DFT results

compound & symmetry & case & functional & result & experiment \\
\hline
Ni₃Fe₃MgP₄ & P-6m2, #187 & - & r2SCAN & heat of formation -0.49 eV per atom & - \\
CrSi₂O₅ & C2/m, #12 & - & r2SCAN+U+rVV10 & maximum on-site magnetic moment 2.90 Bohr magnetons; spontaneous magnetization 0.00 T; energetic preference for ferromagnetism over the lowest-lying alternative ordering -164 meV per magnetic atom & - \\
In₂RhCo₃Ti₂ & P4₂/mcm, #132 & - & r2SCAN & heat of formation -0.39 eV per atom & - \\
CuFeO2 & P42/mmc & - & r2SCAN+U & heat of formation -1.16 eV per atom & CuFeO2 (R-3m): formation enthalpy = -122.5 kcal/mol, or -1.328 eV/atom (298 K) \\
Sc₂Ba₂Se₅ & Cmcm, #63 & - & r2SCAN & heat of formation -2.08 eV per atom & - \\
Be₃MgSiP₄ & P6₃mc, #186 & - & r2SCAN & bulk modulus K 96 GPa & - \\
LiGe₂P₃ & Cmc2₁, #36 & - & HSE06 & calculated minimum vertical gap between the valence and conduction bands 2.13 eV; theoretical density 3.32 g/cm³; E_hull (compound itself excluded from the hull) 36 meV per atom & - \\
Na4CdOF4 & P4/nmm & (001) surface & r2SCAN & surface formation energy 0.36 J/m^2 & - \\
ScAlO₃ (scandium aluminate) & R-3, #148 & - & r2SCAN & bulk modulus K 217 GPa & ScAlO3 (Pnma): bulk modulus = 218 GPa (isothermal equation of state from diffraction to 5.2 GPa) \\
CuCo₂Ti₈C₈ & I4/mmm, #139 & double counting: fixed, bands: pbesol, kelvin: 600 & PBEsol+DMFT at 600 K with a fixed double counting, paramagnetic & Eg (DMFT, paramagnetic) 0.0 eV; correlation-induced mass enhancement calculated with DMFT 2.12; linear specific-heat coefficient γ (DMFT, per f.u.) 48.5 mJ/(mol K²); maximum persistent local magnetic moment along one axis in the paramagnetic state (DMFT) 0.91 Bohr magnetons; maximum instantaneous local moment along a single axis (DMFT) 1.60 Bohr magnetons & - \\
SnAg₆F₁₂ & R-3, #148 & (21-31) surface plane & r2SCAN & surface formation energy 0.30 J/m^2 & - \\
CrB-type manganese monoboride & - & (101) surface plane & r2SCAN & work function φ 4.87 eV & - \\